Calculated properties

According to PW91, intermetallic LaIr5 (#191) has an electronic density of states near the Fermi level (within about 0.2 eV) of 1.317 states/eV per atom.

According to PBE, ordered NbAs0.25P0.75 (#5) (ε_biax = +1.5% in the (001) plane) has a strain energy of 8.748 meV per atom and a direction-averaged in-plane stress σip (positive for tension) of 5.748 GPa.

According to PBEsol, AuO2 (P42/mnm) has an electronic density of states near the Fermi level (within about 0.2 eV) of 0.302 states/eV per atom and a relative total energy (Fd-3m phase taken as zero) of -182.2 meV per atom.

According to PBEsol, the hafnium oxide HfO2 (#29) has a lattice parameter along the a axis of 5.205 Å, a cell length b of 4.998 Å, a lattice constant c of 5.021 Å, a density of 10.70 g/cm3, a ⟨dNN⟩ of 2.054 Å and a smallest first-neighbour distance of hafnium of 2.026 Å. As measured, HfO2 (tetragonal, P42/nmc) has a density of 10.01 g/cm³ (theoretical density).

At the r²SCAN level, PbSiGe2 (P3m1) (+1.5% biaxial strain in the (0001) plane) (remark: doubtful) shows a ⟨vF⟩ of 3.606 10⁵ m/s.

At the PET-OMat-S (machine-learned potential) level, Co3NiSb3As5 (Pm) (remark: without LO-TO splitting) shows a top zone-centre optical mode of 294 cm⁻¹.

At the PET-MAD-S 1.6 (machine-learned potential) level, antiperovskite Sr3SnO shows a softest optical mode frequency at q = 0 (negative if unstable) of 88.55 cm⁻¹.

According to PBE, NaLiIr2O4 (P2/m) (-1.2% biaxial strain in the (010) plane) has a lattice parameter along the a axis of 5.129 Å, a cell length b of 3.246 Å, a lattice constant c of 5.520 Å, a density of 9.264 g/cm3, a ⟨dNN⟩ of 2.141 Å and a smallest first-neighbour distance of iridium of 2.073 Å.

According to PET-MAD-S 1.6 (machine-learned potential), trigonal Te (#154) has a V/N of 36.5 Å³ per atom. As measured, it has a volume of 34.00 Å³/atom (diffraction).

According to MACE-MPA-0 (machine-learned potential), ordered Sn0.2Si0.8C (#160) (+0.8% uniaxial strain parallel to [0001]) has a strain energy of 0.933 meV per atom and a uniaxial stress (+ tensile, − compressive) of 3.196 GPa.

According to PBE, CSi7 (#215) has a bulk modulus B0 of 104 GPa.

At the AM05 level, the yttrium scandium gallium nitride YScGaN3 (#44) (with the lattice vectors of YScAlN3) shows a calculated Eg (direct) of 1.427 eV.